Calculated properties

rVV10 predicts that 1T-SnSe2 (space group #164) has a bulk modulus B_0 of 35 GPa.
PBEsol predicts that MgCdSn2P4 (space group #82) (+1% biaxial strain in the (001) plane) has a conduction-band effective mass of 0.08 m_e.
HSE06@PBE gives ordered Zr0.5Hf0.5Se2 (space group #115) a computed lowest direct band-gap energy E_dir of 1.252 eV.
PBE gives Sr2PbSnO6 (space group #12) (+4.5% biaxial strain in the (001) plane) a longest Sn–neighbour distance in the first coordination sphere of 2.148 Å and a lattice strain Δd/d_0 of the (001) planes of -3.331 %.
LDA gives ZnSnO2 (space group P4/nmm) a formation energy of -1.40 eV/atom.
PBEsol gives InGa2AlSe6 (space group R3) (-3% uniaxial strain along [0001]) (remark: doubtful: the k-mesh, or the interpolation on it, may be too coarse) an electronic density of states near the Fermi level (within about 0.2 eV) of 0.013 states/eV per atom.
PBE gives MnCo6Ni5 (space group P3m1) a computed band gap E_g of 0.00 eV.
LDA predicts that Ti (space group #229) has an electronic density of states near the Fermi level (within about 0.2 eV) of 2.014 states/eV per atom and an average electron speed at the Fermi level of 3.317 10⁵ m/s.
PBE predicts that BaSrTi2O6 (space group #38) (+1.5% biaxial strain in the (001) plane) has a conduction-band effective mass of 0.65 m_e.
PBEsol+D3(BJ) gives Na3LiS4 (space group P3m1) a computed band gap E_g of 1.13 eV.
PBE+D3 gives GaBi (space group #216) (on the lattice of GaSb) (remark: doubtful) an electronic density of states near the Fermi level (within about 0.2 eV) of 0.069 states/eV per atom.
r2SCAN+D3(BJ) gives NbW2MoSe8 (space group #25) an a-axis lattice constant of 3.342 Å, a lattice parameter b of 12.92 Å, a c lattice constant of 5.787 Å, a mass density of 7.895 g/cm³, an average nearest-neighbor distance of 2.535 Å and a minimum first-shell distance around W of 2.522 Å.
PBEsol gives Ta2VNb3C6 (space group #12) (+0.75% biaxial strain in the (100) plane) a volume of 10.8 Å3/atom.
PW91 predicts that Ga4Al2P3Sb3 (space group #115) (remark: doubtful: the gap is so narrow that the bands may be inverted) has a conduction-band effective mass of 0.05 m_e.
PBE0 gives CsPbCl2Br perovskite (space group #123) (+2.4% biaxial strain in the (100) plane) a computed band gap E_g of 3.51 eV. When unstrained CsPbCl2Br (alloy, Pnma) is measured, the band gap is 2.88 eV.
PBEsol predicts that YTaO4 (space group #115) has a hole effective mass (harmonic mean over directions) of 1.398 m_e.